Calculated properties

Formula & Symmetry & System & experimental value & Functional & Remark & Theoretical band-gap energy [eV] \\
\hline
orthorhombic GaN$_3$Sc$_2$(010) & Immm & film thickness 4.5 Å & - & WC & - & 1.28 \\
monoclinic Ba$_2$MnO$_3$(001) & C2/c & film thickness 6.3 Å & - & PBE & not the ground state & 0.35 \\
diamond (carbon) & - & (111)-oriented surface, H-terminated 16.5 Å slab & bulk C (diamond, Fd-3m): band gap = 5.5 eV (bulk) & HSE06 & - & 3.20 \\
rhombohedral N$_3$Nb$_2$Ta & R32 & - & - & HSEsol & doubtful: the step to a band edge, which was taken from another method's bands, may not hold here & 0.00 \\
lanthanum zirconate pyrochlore & - & - & - & PBE0 & - & 6.29 \\
trigonal Ga$_2$SeTe & P3m1 & nanosheet, 2-layer-thick film & GaTe0.5Se0.5 (alloy, monoclinic, C2/m): band gap = 1.8 eV (nanostructure, photoluminescence) & PBE+D3(BJ) & - & 1.03 \\
CoSi2 & - & (111) film, about 9 Å thick, with V for the outermost Si & - & optB88-vdW & - & 0.00 \\
tetragonal AlN$_3$Sc$_2$(110) & I4/mmm & film thickness 4.4 Å & - & PBE & - & 1.12 \\
Ca2TiRuO6 & P4/mmm & - & - & PBEsol & - & 0.00 \\
monoclinic Al$_3$Ga$_2$InN$_6$ & Cm & - & - & PBEsol & - & 1.96 \\
MnS2 & P-1 & sheet, 1 layer & bulk MnS2 (Pa-3): band gap = 2.0 eV (approximate value quoted from Zhou et al.) & LDA+U & - & 0.76 \\
monoclinic GeN$_2$OSi & Cc & - & - & B3LYP & - & 5.35 \\
polar orthorhombic hafnium oxide(100) & Pca2$_1$ & film thickness 7.8 Å & HfO2 (phase not stated): band gap = 6.0 eV (gate dielectric) & HSE06@PBE & doubtful: a label or description may not fit the structure that was computed & 5.92 \\
zinc-blende indium phosphide & F$\bar{4}$3m & - & band gap = 1.35 eV (300 K) & HSE06@PBE & - & 1.32 \\
tetragonal Cu$_2$STe & P4mm & nanosheet, 2-layer-thick film & - & LDA & - & 0.00 \\
NaCl-type lutetium bismuthide & - & - & band gap = 0 eV (metallic, no gap) & r²SCAN & - & 0.00 \\
In2TeS & - & sheet & - & r²SCAN & - & 2.25 \\
monoclinic CsSrBr$_3$ (cesium strontium bromide) & Cm & - & - & HSE06 & - & 5.48 \\
cubic PbF$_2$ (lead fluoride) & Fm$\bar{3}$m & (111)-oriented surface, film thickness 13.6 Å & bulk PbF2 (CaF2 type, Fm-3m): band gap = 5.0 eV (approximate) & HSE06@PBE & - & 5.59 \\
Al4P3As & Cm & - & - & HSE06 & - & 2.16 \\
orthorhombic Ta$_2$O$_5$ (tantalum pentoxide) & Pmmn & (100)-oriented surface, film thickness 5.8 Å & bulk Ta2O5 (phase not stated): band gap = 3.9 eV & PBEsol & - & 2.30 \\
hcp ruthenium(0001) & P6$_3$/mmc & film thickness 4.3 Å & bulk Ru (hexagonal, P63/mmc): band gap = 0 eV (a metal, no gap) & LDA & - & 0.00 \\
AgHF2 & R-3m & - & - & HSE03 & - & 3.26 \\
tetragonal GeO$_4$Sn & I$\bar{4}$m2 & - & - & HSE06@PBE & - & 3.01 \\